Simulation summary

* bcc La: WC average volume per atom 35.4 Å³/atom [observed: La (Fm-3m): volume 37.13 Å³/atom (diffraction)]
* TiSSe (P3m1), on the lattice of HfSSe: r²SCAN (remark: doubtful) CBM effective mass 1.16 m_e
* Sc4Ti3O12 (R-3): SevenNet-l3i5 (machine-learned potential) (remark: without LO-TO splitting) ω_max(Γ) 741 cm-1
* Si3As4 (P31c, No. 159), -3.6% biaxial strain in the (0001) plane, other dimensions held: PBEsol (remark: doubtful) E_strained − E_unstrained 22.20 meV/atom
* Na2CdFeF7 (Imma, No. 74): PBE+U net magnetization 0.00 μB/atom
* Hg4SSeTe2 (P3m1, No. 156), +2.4% uniaxial strain along [0001]: r²SCAN average Poisson strain -0.719 %
* GaSBr (Pmmn, No. 59), -2.4% uniaxial strain along [010]: PBE+D3(BJ) lowest zone-center optical phonon frequency (negative if imaginary) 66.74 cm-1, ε∞ (isotropic average) 6.360, long-wavelength refractive index n∞ averaged over polarisation directions 2.522
* SnBi (R-3m, No. 166): PET-OMat-S (machine-learned potential) formation energy per atom 0.11 eV atom⁻¹
* LaY5O9 (Cm, No. 8), +1.6% biaxial strain in the (001) plane, other dimensions held: PBE nearest-neighbor distance averaged over all atoms 2.289 Å, smallest first-neighbour distance of lanthanum 2.336 Å, maximum distance from La to its first-shell neighbors 2.861 Å
* SnBrI, isolated sheet: PBEsol (remark: doubtful) ionisation energy 6.24 eV
* Cs2LiSbI6 (Fm-3m, No. 225): r²SCAN hole effective mass (harmonic mean over directions) 1.004 m_e
* Sn4S7Se (Pm, No. 6), +3% uniaxial strain along [100], other dimensions held: SevenNet-l3i5+D3(BJ) (machine-learned potential) E_strained − E_unstrained 6.642 meV/atom, applied uniaxial stress (σ > 0 for tension) 2.904 GPa